DFT results

VOCl (vanadium(III) oxide chloride) (space group Pmmn), on the r2SCAN+U+rVV10 structure
functional: CAM-B3LYP
calculated electronic band gap: 6.5 eV
experimental value: band gap = 2.0 eV (orthorhombic layered oxyhalide (FeOCl type), optical absorption)

trirutile zinc antimonate
functional: HSE06, corrected for spin-orbit coupling
calculated electronic band gap: 2.9 eV
experimental value: band gap = 3.35 eV (powder, UV-vis diffuse reflectance)